{"formula": "AuCu3-type UTl₃", "expt.": "a = 4.67 Å (AuCu3 type, given as U-U distance)", "xc": "DFT (PBEsol)", "lattice constant a [Å]": 4.656}
{"formula": "cubic MgFeRhPt", "sg": "F4̄3m, cubic", "case": "neutral antisite magnesium on the iron sublattice (Mg_Fe), 32-atom simulation cell, with respect to the elemental phases", "xc": "DFT (PBEsol)", "formation energy [eV]": -1.48}
{"formula": "monoclinic InGeTe₃", "sg": "P2₁/m, monoclinic", "case": "(010) face, 6.4 Å thin film", "xc": "DFT (PBEsol)", "work function [eV]": 5.11}
{"formula": "triclinic HfNb₅C₄", "sg": "P1̄, triclinic", "case": "neutral carbon vacancy (V_C) (next to 1 Hf and 5 Nb), 30 atoms per supercell", "xc": "HSE06 hybrid DFT", "density of states within about 0.4 eV of the Fermi level [states/eV per atom]": 0.385}
{"formula": "cubic barium zirconate", "sg": "Pm3̄m, cubic", "expt.": "band gap = 5.3 eV (cubic perovskite)", "xc": "B1WC", "calculated widest gap near the Fermi level [eV]": 4.539, "calculated gap between filled and empty levels [eV]": 4.539}
{"formula": "tetragonal Zn₂PBr", "sg": "P4̄m2, tetragonal", "xc": "r²SCAN+D3(BJ)-ATM", "calculated widest gap near the Fermi level [eV]": 1.966, "calculated gap between filled and empty levels [eV]": 1.966}
{"formula": "monoclinic Co₅NiAl₆", "sg": "P2/m, monoclinic", "case": "iron incorporated on the aluminum sublattice (Fe_Al) (site 3 of 3), 1 out of 18", "xc": "r2SCAN meta-GGA", "remark": "doubtful", "lattice constant a [Å]": 6.334, "lattice constant b [Å]": 2.837, "lattice constant c [Å]": 8.041, "mean distance from the doped site to its 8 nearest neighbours [Å]": 2.444, "change in volume per atom [%]": 1.050}
{"formula": "rhombohedral Li₂MgMnF₆", "sg": "R3, rhombohedral", "case": "neutral antisite magnesium on the manganese sublattice (Mg_Mn), 40 atoms per supercell", "xc": "HSE06 hybrid DFT", "calculated widest gap near the Fermi level [eV]": 6.037, "calculated gap between filled and empty levels [eV]": 6.037, "net spin moment of the cell [μB]": 15, "largest spin moment on one atom [μB]": 4.424}
{"formula": "In3GaP4", "sg": "Pm-3m", "expt.": "In0.75Ga0.25P (P63mc): band gap = 1.6 eV (nanostructure, 10 K, photoluminescence assigned to band-to-band emission)", "xc": "MN12-SX", "calculated band gap [eV]": 0.00}
{"formula": "CoNi2Cu", "sg": "R-3m", "case": "(11-20) surface, 6.2 Å film", "xc": "r²SCAN+rVV10", "work function [eV]": 4.50}
{"formula": "tetragonal AgCu₅Zn₄", "sg": "P4/mmm, tetragonal", "case": "(101) face, 5.7 Å thin film", "xc": "HSE12s", "work function [eV]": 4.08}
{"formula": "orthorhombic Cu₃Pd₃Au₆In₄", "sg": "Fmmm, orthorhombic", "xc": "BLYP", "remark": "doubtful: it includes the strain energy of another functional's geometry", "energy of mixing from Pd3Au3In2 and Cu3Au3In2 in the Pmmm structure [meV/atom]": -6.255}
{"formula": "orthorhombic ZnAg₂SiS₄", "sg": "Fmm2, orthorhombic", "xc": "HSE06 hybrid DFT", "remark": "doubtful: a label or description may not fit the structure that was computed", "lattice constant a [Å]": 7.478, "lattice constant b [Å]": 7.480}
{"formula": "orthorhombic Na₃NpO₄", "sg": "Fmmm, orthorhombic", "xc": "HSE06 hybrid DFT", "calculated gap between filled and empty levels [eV]": 2.961, "largest spin moment on one atom [μB]": 2.197}
{"formula": "V6Ga2C", "sg": "I4/mmm", "case": "(101) surface, 8.8 Å film", "xc": "DFT (PBEsol)", "work function [eV]": 4.35}
{"formula": "cubic IrRh₃", "sg": "Pm3̄m, cubic", "case": "(111) face, 4.4 Å thin film", "xc": "optB88-vdW", "work function [eV]": 5.32}
{"formula": "tetragonal TiVAl₂", "sg": "I4/mmm, tetragonal", "case": "(100) face, 7.7 Å thin film", "xc": "r²SCAN+D3(BJ)-ATM", "density of states within about 0.2 eV of the Fermi level [states/eV per atom]": 0.662}
{"formula": "tetragonal CuIn₂AsTe₂", "sg": "I4̄m2, tetragonal", "case": "(100) face, 4.4 Å thin film", "xc": "r2SCAN meta-GGA", "ionization potential [eV]": 4.50}
{"formula": "orthorhombic TaCo₅", "sg": "Cmmm, orthorhombic", "case": "(100) face, 3.6 Å thin film", "xc": "HSE06 hybrid DFT", "remark": "doubtful: it includes the strain energy of another functional's geometry", "surface energy [J/m2]": 1.93}
{"formula": "tetragonal La₄Ag₃Sn", "sg": "I4/mmm, tetragonal", "case": "(100) face, 5.4 Å thin film", "xc": "DFT-LDA", "density of states within about 0.2 eV of the Fermi level [states/eV per atom]": 1.406}
{"formula": "Pd5In", "sg": "R32", "case": "Au substituting for Pd (next to 2 In and 10 Pd), 1 in 20", "xc": "DFT-LDA", "remark": "doubtful", "density of states within about 0.4 eV of the Fermi level [states/eV per atom]": 0.914}
{"formula": "tetragonal TiRh₄Zn₂Ge", "sg": "P4/mmm, tetragonal", "case": "aluminum incorporated on the germanium sublattice (Al_Ge), 1 out of 4", "xc": "HISS", "density of states within about 0.4 eV of the Fermi level [states/eV per atom]": 0.173}
{"formula": "monoclinic Rb₂HOCl", "sg": "P2₁/m, monoclinic", "case": "(010) face, 8.8 Å thin film", "xc": "r²SCAN+rVV10", "electron affinity [eV]": 1.28}
{"formula": "tetragonal TiNi₅Si", "sg": "P4/mmm, tetragonal", "case": "silver incorporated on the nickel sublattice (Ag_Ni) (12-fold site), 1 out of 20", "xc": "r2SCAN meta-GGA", "density of states within about 0.4 eV of the Fermi level [states/eV per atom]": 0.520}
{"formula": "monoclinic Ba₅Sr₂Ca₅", "sg": "C2/m, monoclinic", "case": "lanthanum incorporated on the strontium sublattice (La_Sr), 1 out of 6", "xc": "r2SCAN meta-GGA", "density of states within about 0.4 eV of the Fermi level [states/eV per atom]": 1.408}
{"formula": "tetragonal Ni₅GaSe₂", "sg": "I4/mmm, tetragonal", "case": "two-dimensional (2D) nanosheet, 2L", "xc": "PBEsol+DMFT", "largest lasting moment of a d shell in the paramagnet [μB]": 0.087, "largest instantaneous moment of a d shell [μB]": 1.028, "mass enhancement of the quasiparticles": 1.411}
{"formula": "orthorhombic SrCaHgP₂", "sg": "Cmc2₁, orthorhombic", "case": "(100) face, 8.5 Å thin film", "xc": "vdW-DF3-opt1", "ionization potential [eV]": 4.12}
{"formula": "Na2LiRhCl6", "sg": "R3", "case": "neutral Rh-on-Na antisite (site 2 of 2), 30-atom cell, from the pure elements", "xc": "DFT (PBEsol)", "remark": "doubtful", "formation energy [eV]": 4.61}
{"formula": "In6AlSb7", "sg": "I-4m2", "case": "neutral Sb vacancy (site 4 of 4), 28-atom cell, from the pure elements", "xc": "optB88-vdW", "remark": "doubtful: it includes the strain energy of another functional's geometry", "formation energy [eV]": 1.37}
{"formula": "Sr5Ga2Sb", "sg": "Fmmm", "case": "neutral Sr vacancy (14-fold site), 32-atom cell", "xc": "MS-B86bl", "density of states within about 0.4 eV of the Fermi level [states/eV per atom]": 0.809}
{"formula": "cubic ordered Sn₀.₃₇₅Ge₀.₆₂₅", "sg": "P4̄3m, cubic", "case": "carbon incorporated on the tin sublattice (C_Sn), 8.33% C doping", "xc": "r2SCAN meta-GGA", "lattice constant a [Å]": 5.920, "mean distance from the doped site to its 4 nearest neighbours [Å]": 2.101, "change in volume per atom [%]": -4.879}
{"formula": "monoclinic Hf₃TaNb₂C₆", "sg": "C2/m, monoclinic", "case": "(010) face, 14.4 Å thin film", "xc": "rev-vdW-DF2", "work function [eV]": 3.93}